Q: What does r2SCAN give for Ca7CrZr4O16 (Cm, monoclinic)?
A: The mass density is 4.31 g/cc, the E_hull (compound itself excluded from the hull) is 49 meV/atom and the cohesive energy Ec is 6.44 eV atom⁻¹.

Task: estimate the r2SCAN result for the PmAlSi (110) surface (I4_1md, tetragonal).
Answer: surface formation energy 1.22 J/m²

Q: What does r2SCAN give for the neutral Va_N defect in ε-TaN (P-62m, hexagonal)?
A: The change in net spin moment caused by a single vacancy is 0.00 μB.

Q: What does r2SCAN give for the TaNb2C3 (103) surface (Immm, orthorhombic)?
A: The surface formation energy is 1.62 J/m².

Q: What does r2SCAN give for La3InTe6 (P21212)?
A: The net magnetization is 0.00 μ_B/atom.

Task: estimate the r2SCAN+U result for Li2Ni3MnO6 (C2).
Answer: net magnetization 0.08 μ_B/atom

Task: estimate the r2SCANh result for LiTl7Ti8W8O40F8 (Cm, monoclinic).
Answer: computed fundamental gap including spin–orbit effects 4.14 eV, mass density 6.27 g/cc and E_hull (compound itself excluded from the hull) 37 meV/atom

Q: What does r2SCAN give for ZnGeAsP (I2_12_12_1, orthorhombic)?
A: The atomic volume is 21.2 A^3/atom.

Q: What does PBEsol give for ScPt8 (I4/mmm, tetragonal)?
A: The net magnetization is 0.00 μ_B/atom.

Q: What does r2SCAN+rVV10 give for Ba2MgAl7 (C222, orthorhombic)?
A: The atomic volume is 24.1 A^3/atom.

Q: What does r2SCAN give for the trigonal GeSb4Te7 (10-11) surface?
A: The surface formation energy is 0.25 J/m².

Task: estimate the G0W0@r2SCAN result for Mg2SnGeP4 (I-4, tetragonal).
Answer: electron energy at the onset of rapid impact ionization from G0W0 5 eV, hot-electron lifetime 15 eV above the conduction band edge (G0W0) 0.45 fs and computed G₀W₀ QP energy gap taken as input to the ionization rates 2.46 eV

Q: What does r2SCAN give for the ZrBe8Sn7As16 (100) surface (I-4, tetragonal)?
A: The surface formation energy is 0.83 J/m².

Task: estimate the r2SCAN+rVV10 result for alpha-Bi2O3.
Answer: mass density 9.52 g/cc, E_hull (compound itself excluded from the hull) -50 meV/atom and cohesive energy Ec 4.07 eV atom⁻¹
When it is measured, the density is 9200 kg/m³ (monoclinic) and the cohesive energy is 3.61 eV per atom (heats of formation).

Task: estimate the r2SCAN result for the LuSF (01-12) surface (R-3m, rhombohedral).
Answer: surface formation energy 0.66 J/m²

Task: estimate the r2SCAN, against HSE06's band edges result for interstitial Na in corundum-type Mg4Ta2O9 (P-3c1).
Answer: depth of the donor charge transition level from the CBM 1.03 eV and depth of the deepest CTL from the closest band edge 1.03 eV

Q: What does r2SCANh give for Ca7SnNb16O32 (Cm, monoclinic)?
A: The computed fundamental gap including spin–orbit effects is 1.69 eV, the mass density is 5.65 g/cc and the E_hull (compound itself excluded from the hull) is 34 meV/atom.

Task: estimate the r2SCAN result for SrAl2SiO3N2 (P2_12_12_1, orthorhombic).
Answer: shear modulus 57 GPa and modulus of elasticity in tension 150 GPa

Task: estimate the HSE06 result for Sb2O2(SeO4) (C2/c).
Answer: formation energy per atom -0.93 eV atom⁻¹

Q: What does r2SCAN+U give for perovskite SrVO3?
A: The atomic volume is 11.4 A^3/atom.
In experiments on it, the volume is 11.35 Å³/atom (diffraction).

Q: What does r2SCAN+rVV10, against HSE06's band edges give for the H_i defect in ordered In0.875Al0.125As (F-43m, cubic)?
A: The depth of the deepest CTL from the closest band edge is 0.02 eV, the depth of the donor charge transition level from the CBM is 0.02 eV, the acceptor ionization energy is 0.68 eV and the defect formation energy of interstitial hydrogen in the +1 charge state for EF at the top of the valence band is 1.29 eV.

Task: estimate the r2SCAN+rVV10 result for CaTeO3 (Pnma, orthorhombic).
Answer: atomic volume 14.8 A^3/atom
In experiments on CaTeO3 (P-1), the volume is 16.44 Å³/atom (250 K, diffraction).

Task: estimate the r2SCAN+rVV10 result for Pb15SbSe16 (Im-3m).
Answer: shear modulus 23 GPa and modulus of elasticity in tension 61 GPa

Q: What does the study of doping limits (r2SCAN, against HSE06's band edges) give for olivine-type Mg2SnS4?
A: The n-type pinning energy below the CBM is 0.55 eV and the E_pin(p-type) − E_VBM is 0.95 eV.